[PET-OMAD-S+D3(BJ) (machine-learned potential)] trigonal Al3InSc2N6 (P-3m1, no. 164): shear modulus (VRH average) = 155.5 GPa, isotropic Young's modulus in the Voigt–Reuss–Hill (VRH) scheme = 380.8 GPa, stiffness matrix element C11 = 453.2 GPa, stiffness matrix element C12 = 135.7 GPa, stiffness matrix element C13 = 96.46 GPa, stiffness matrix element C33 = 508.2 GPa
[OFR2] rhombohedral Cd3Mg2S3Se2 (R3m, no. 160): calculated band gap Eg = 1.14 eV
[r²SCAN] monoclinic LuAcNa2Se4 (P2/m, no. 10): hole conductivity effective mass (directional harmonic mean) = 0.559 m_0
[PET-OMat-S+D3(BJ) (machine-learned potential)] monoclinic SnHf2SSe5 (Cm, no. 8), +1% [010] uniaxial strain: min. optical phonon freq. at Γ (imag. as negative) = 41.63 cm-1
[DD-RSH-CAM] monoclinic BiCaSbF8 (Cm, no. 8): calculated band gap Eg = 8.21 eV
[TASK] monoclinic Al4NPSb2 (Pm, no. 6), at the lattice parameters of Al4NPAs2: density of states within about 0.2 eV of the Fermi energy = 0.050 states/eV per atom
[DD-r²SCANH+SOC] Rb2CaCl2I2 (I4/mmm): calculated band gap Eg = 6.52 eV
[PBEsol] A15 Cr3Si, biaxially strained by -3.6% in the (110) plane: mean atomic volume = 10.6 A^3/atom [observed: unstrained Cr3Si (Pm-3n): volume 11.81 Å³/atom (diffraction)]
[SevenNet-l3i5 (machine-learned potential)] trigonal Bi2TiZr3P2 (P3m1, no. 156) (remark: without LO-TO splitting): top zone-centre optical mode = 380 cm-1
[HSE06] A15 IrNb3, biaxially strained by -0.5% in the (001) plane: mean atomic volume = 16.7 A^3/atom [observed: unstrained IrNb3 (Pm-3n): volume 16.89 Å³/atom (diffraction)]
[PET-MAD-S 1.6 (machine-learned potential)] ottemannite (Sn2S3), +1.5% [010] uniaxial strain, lateral dimensions fixed (remark: without LO-TO splitting): top zone-centre optical mode = 322 cm-1
[rVV10] monoclinic Zr2SSe2Te (Cm, no. 8): heat of formation = -1.28 eV per atom
[LDA+U] tetragonal NiLaO2 (P4/mmm, no. 123), biaxially strained by -0.8% in the (001) plane: calculated band gap Eg = 0.00 eV
[r²SCAN+SOC] cubic CoNi (Pm-3m, no. 221): net spin moment = 1.33 μ_B/atom [observed: Co0.5Ni0.5 (alloy, fcc, Fm-3m): saturation moment per atom 1.173 μB (298 K)]
[r²SCAN+rVV10] monoclinic In4Si3GeO14 (Pm, no. 6) (remark: doubtful): hole conductivity effective mass (directional harmonic mean) = 4.112 m_0
[PET-OMAD-S (machine-learned potential)] trigonal Zn2Be4S3Se3 (P3m1, no. 156): mean atomic volume = 17.3 A^3/atom
[SOGGA] tetragonal SnNi3 (I4/mmm, no. 139), biaxially strained by -3% in the (110) plane: mean atomic volume = 12.0 A^3/atom [observed: unstrained SnNi3 (Fm-3m): volume 13.37 Å³/atom (diffraction)]
[PBEsol] rhombohedral Hg7S4Se3 (R3m, no. 160): stiffness matrix element C44 = 12.62 GPa, Voigt-Reuss-Hill Poisson ratio ν_VRH = 0.377, polycrystalline longitudinal elastic wave velocity vl = 3.107 km/s, transverse wave speed cT in a polycrystalline solid = 1.379 km/s, Debye temperature from elastic constants = 154.8 K
[GFN1-xTB (tight binding)] trigonal B4NP3 (P3m1, no. 156): stiffness matrix element C44 = 120.8 GPa, Voigt-Reuss-Hill Poisson ratio ν_VRH = 0.219, Vickers hardness predicted by an empirical model = 20.26 GPa, polycrystalline longitudinal elastic wave velocity vl = 11.21 km/s, transverse wave speed cT in a polycrystalline solid = 6.722 km/s, Debye temperature from elastic constants = 1011 K
[PET-MAD-S 1.6 (machine-learned potential)] orthorhombic Ba4SeS2Te (Pmmm, no. 47): mean atomic volume = 36.6 A^3/atom
[HSE06] orthorhombic Pt2CdZnMg2O8 (Imm2, no. 44): calculated band gap Eg = 2.71 eV
[vdW-DF3-opt1] rhombohedral TlLaS2 (R-3m, no. 166): electron band mass = 1.47 m_0
[HSE06] RbHgInF6 (P312): calculated band gap Eg = 4.97 eV
[PBEsol] W3VCN (Imm2): mean atomic volume = 11.6 A^3/atom